Computed values

| compound | symmetry | case | experiment | theory | remark | calculated band gap [eV] |
|---|---|---|---|---|---|---|
| LiTaS3 | Pnma | +2% (010) biaxial strain | - | CAM-B3LYP | - | 4.32 |
| SrC2-II | - | - | - | HSE06 | - | 3.49 |
| TiTaNiSi5 | P4/mmm | - | - | HSE06 | - | 0.00 |
| rhombohedral KNbO3 | R3m | +2.25% shear strain between [11-20] and [1-100] | - | rSCAN | - | 2.83 |
| TiVWCo9 | R3m | -3.6% (11-20) biaxial strain | - | PBEsol | - | 0.00 |
| CaZnCdSO6 | R3 | - | - | HSE06 | doubtful: the cells may differ in a second way, such as a distortion that only some of them made, so their differences needn't come from the stated change | 3.92 |
| Sn3Si2C3 | Fmm2 | cell parameters taken from Ge3Si2C3 | - | HSE06 | - | 0.00 |
| NbZn2Al | P4/mmm | - | - | LDA | - | 0.00 |
| C12F8N4O2 | C2/m | - | - | rVV10 | - | 1.15 |
| Sc3Hf2N4 | R-3m | under uniaxial strain of -1% in the [0001] direction | - | HSE06 | - | 0.00 |
| orthorhombic SrCuO2 | - | - | optical gap = 1.42 eV (roughly, for light polarised along the Cu–O chains, at 300 K, by optical absorption and photoreflectance, on a single crystal) | HSE06 | doubtful | 0.40 |
| Cs2TlBr3 | Immm | - | - | HSE06 | - | 4.56 |